Simulation summary

At the PBEsol level, FeHg2Al3Ga3 in P-62m shows a volume of 17.1 Å³/atom.
According to r²SCAN+rVV10, PbFe4As10O22 in P-1 (-0.5% biaxial strain in the (001) plane) (remark: not the ground state) has a volume of 14.6 Å³/atom. As measured, unstrained PbFe4As10O22 (P-1) has a volume of 15.02 Å³/atom (diffraction).
At the r²SCAN level, monoclinic Sr2WAgO6 in C2/m, monoclinic (under uniaxial strain of +2.4% in the [001] direction) shows a volume of 13.9 Å³/atom.
At the r²SCAN level, cubic barium aluminum niobate in Fm-3m, cubic (ε_biax = -1% in the (111) plane) shows a volume of 12.5 Å³/atom.
At the PBEsol level, Cu2CdSiS4 in Pmn21 (+1.5% biaxial strain in the (010) plane) shows a volume of 19.1 Å³/atom. In the lab, unstrained Cu2CdSiS4 (Pmn21) shows a volume of 19.24 Å³/atom (diffraction).
According to r²SCAN, tetragonal GdSn3 in P4/mmm, tetragonal has a volume of 26.0 Å³/atom. Measurements on GdSn3 (Pm-3m) find a volume of 25.46 Å³/atom (diffraction).
At the MACE-MPA-0 (machine-learned potential) level, tetragonal CaTiPb2O6 in P4mm, tetragonal shows a volume of 15.1 Å³/atom.
At the MACE-MPA-0 (machine-learned potential) level, tetragonal bismuth oxyselenide in I4/mmm, tetragonal shows a volume of 19.1 Å³/atom. Experiment gives it a volume of 18.49 Å³/atom (diffraction).
According to rev-vdW-DF2, CO2 in Pbcn has a volume of 14.5 Å³/atom. In experiments on CO2 (Pa-3), the volume is 14.82 Å³/atom (150 K, diffraction).
According to PET-OMAD-S (machine-learned potential), NbRu5Al4 in P4/mmm (at 1.5 GPa) has a volume of 13.6 Å³/atom.
At the PET-OMat-S (machine-learned potential) level, rhombohedral RuPdSi4 in R-3m, rhombohedral shows a volume of 15.7 Å³/atom.
At the GFN1-xTB (tight binding) level, rhombohedral NbMoS4 in R3m, rhombohedral (remark: doubtful: it relaxed to a cell whose proportions differ from the given one's by over 8%) shows a volume of 16.8 Å³/atom.